Benchmark for Sr5Ge3 (I4/mcm)

### Lattice constant a
| source | value | notes |
|---|---|---|
| measured | 8.134 Å | 298 K, diffraction |
| DFT-r2SCAN | 8.153 Å | calculated |

### Volume
| source | value | notes |
|---|---|---|
| measured | 32.61 Å³/atom | 298 K, diffraction |
| DFT-r2SCAN | 32.88 Å³/atom | calculated |
| r²SCAN+rVV10 | 32.37 Å³/atom | calculated |
| DFT-PBE | 33.24 Å³/atom | calculated |

### Lattice constant c
| source | value | notes |
|---|---|---|
| measured | 15.771 Å | 298 K, diffraction |
| DFT-r2SCAN | 15.81 Å | calculated |